Calculated properties

Within DFT-PBEsol, the (100) Cu2GeSeTe2 surface (space group Imm2) (d_slab = 8.5 Å) is found to have a surface energy σ of 0.41 J/m^2.
ordered Ag2Cd0.5Hg0.5Br4 (space group Amm2) was studied in PET-OMAD-S (machine-learned potential), where its B_0 equals 10 GPa.
Sn substituting for Sb in Ga4GeSb2Te (space group I-42m) (1 in 10) was studied in rev-vdW-DF2 (remark: doubtful: it includes the strain energy of another functional's geometry), where its energy of substitution equals 0.53 eV.
the (001) Au2Ag8In surface (space group C2/m) (d_slab = 12.5 Å) was studied in AM05, where its electronic DOS in a window of about ±0.2 eV centered on the Fermi energy equals 0.265 states/eV per atom.
The neutral tellurium self-interstitial in SnTe2 (tin ditelluride) (space group P-3m1) (supercell of 27 atoms) was studied in DFT-HSE06 (remark: doubtful: the cell, or its vacuum, may be too small for this result), where its electronic DOS in a window of about ±0.4 eV centered on the Fermi energy equals 0.429 states/eV per atom.
Y4PdAg2Ga (space group R-3m) was studied in DFT-r2SCAN, where its lattice parameter a equals 5.059 Å and its cell parameter along the c axis equals 24.82 Å.
Within DFT-HSE06, a (100) film of LaAg4Al2 (around 10 Å in thickness, indices relative to the ordered structure's axes, outermost Ag exchanged for Cu) is found to have a work function of 3.74 eV.
Ge substituting for Ga in HfCoNiGa (space group F-43m) (1 in 8) was studied in DFT-PBEsol, where its electronic DOS in a window of about ±0.4 eV centered on the Fermi energy equals 0.804 states/eV per atom and its maximum local spin moment equals 0.000 μB.
Within HLE17, YHSe2 (space group P2_1/m) is found to have a m_e* of 1.67 m_e.
Substitutional vanadium on the tantalum site (site 2 of 2) in 4H(b)-tantalum diselenide (dopant: V, 25%) was studied in SCAN+rVV10, where its electronic DOS in a window of about ±0.4 eV centered on the Fermi energy equals 0.455 states/eV per atom and its maximum local spin moment equals 1.297 μB.
Within DFT-PBEsol, a neutral Ge vacancy (site 1 of 4) in Ba3Ir4Ge16 (space group Fmmm) (46-atom cell) is found to have an electronic DOS in a window of about ±0.4 eV centered on the Fermi energy of 0.403 states/eV per atom.
SrZn2P2 (space group I4/mmm) was studied in r²SCAN+D4, where its formation energy equals -0.74 eV atom⁻¹.
Within DFT-HSE06, the (10-11) BaBi2O6 surface (space group P-31m) (d_slab = 7.4 Å) is found to have an electron affinity χ of 4.74 eV.
Within DFT-PBEsol, the (100) AgBiSF2 surface (space group Cmcm) (d_slab = 5.7 Å) is found to have a surface energy σ of 0.41 J/m^2.
Within DFT-r2SCAN, the (010) La2NiSb surface (space group Pnma) (d_slab = 4.5 Å) is found to have an average nearest-neighbor distance of 2.524 Å, a slab thickness between the outermost nuclei of 2.403 Å and a shortest interatomic contact of 2.353 Å.
Substitutional cesium on the rubidium site in Rb2NaMgF6 (space group I4/mmm) (sublattice concentration 1/6) was studied in BEEF-vdW, where its electronic DOS in a window of about ±0.4 eV centered on the Fermi energy equals 1.484 states/eV per atom.
ZrV5Ir2 (space group P-4m2) was studied in PET-MAD-S 1.6 (machine-learned potential), where its formation energy equals -0.43 eV atom⁻¹.
Pd4CrCu11 (space group Ama2) (distant dopant pair) was studied in DFT-r2SCAN (remark: doubtful), where its near-E_F spin polarization equals 25.72 %, its total magnetic moment per cell equals 7.562 μB and its maximum local spin moment equals 3.472 μB.
Substitutional gold on the cadmium site in BeCdSi2As4 (space group I-4) (sublattice concentration 1/4) was studied in DFT-PBEsol, where its energy of substitution equals 0.64 eV.
Within SCAN, Na2AgTlF6 (space group R3) is found to have a calculated largest E_g near the Fermi energy of 1.475 eV and a calculated energy separation between the highest filled and lowest empty states of 1.475 eV.
Within DFT-r2SCAN, the (0001) Ru4Rh3 surface (space group P6_3/m) (d_slab = 8.5 Å) is found to have an average nearest-neighbor distance of 2.578 Å, a slab thickness between the outermost nuclei of 6.397 Å and a shortest interatomic contact of 2.553 Å.
Within r²SCAN+D3(BJ), ordered Sr0.5Ca0.5AsP2 (space group P1) is found to have a m_e* of 0.36 m_e.
Hf2ZrRh (space group P4/mmm) was studied in DFT-PBEsol, where its electronic DOS in a window of about ±0.4 eV centered on the Fermi energy equals 0.962 states/eV per atom.
the (111) L12 VPd3 surface (d_slab = 8.9 Å) was studied in BEEF-vdW, where its electronic DOS in a window of about ±0.2 eV centered on the Fermi energy equals 1.181 states/eV per atom, its near-E_F spin polarization equals 55.71 % and its maximum local spin moment equals 1.859 μB.
Within DFT-PBEsol, substitutional gold on the palladium site (site 2 of 4) in Pd9AgBi2 (space group P4/mmm) (sublattice concentration 1/18) is found to have an electronic DOS in a window of about ±0.4 eV centered on the Fermi energy of 0.576 states/eV per atom.
Within DFT-HSE06, the (001) CsAgSe4 surface (space group P2_12_12_1) (d_slab = 13.9 Å) is found to have a calculated E_g of 2.02 eV. When bulk CsAgSe4 (P212121) is measured, the band gap is 1.63 eV (optical diffuse reflectance).
The (001) surface of ZrMoSi (space group Pnma) (8.2 Å film) was studied in MS-B86bl, where its work function equals 3.93 eV.
A neutral vacancy on the lanthanum sublattice (site 1 of 3) in SrLa3Ti4O12 (space group Pmm2) (supercell of 40 atoms) was studied in DFT-r2SCAN, where its mean radial displacement of the defect's first coordination shell (positive outward) equals 0.203 Å and its maximum displacement of a host atom from its unrelaxed position equals 0.217 Å.
Mn3IrRhSe8 (space group Cm) was studied in HISS (remark: not the ground state), where its net spin moment equals 0.85 Bohr magnetons per atom.
Within DFT-PBEsol, the (110) Ta8Cr surface (space group I4/mmm) (d_slab = 20.6 Å) is found to have a surface energy σ of 2.58 J/m^2.
the (100) ordered In0.25Ga0.75 surface (space group I4/mmm) (d_slab = 10.2 Å) was studied in v2-sregTM (remark: doubtful), where its electronic DOS in a window of about ±0.2 eV centered on the Fermi energy equals 0.418 states/eV per atom.
Within DFT-r2SCAN, substitutional iron on the aluminum site in B8 aluminum arsenide (sublattice concentration 1/18) is found to have an electronic DOS in a window of about ±0.4 eV centered on the Fermi energy of 0.222 states/eV per atom, a near-E_F spin polarization of -2.14 %, a total magnetic moment per cell of 3.132 μB and a maximum local spin moment of 3.028 μB.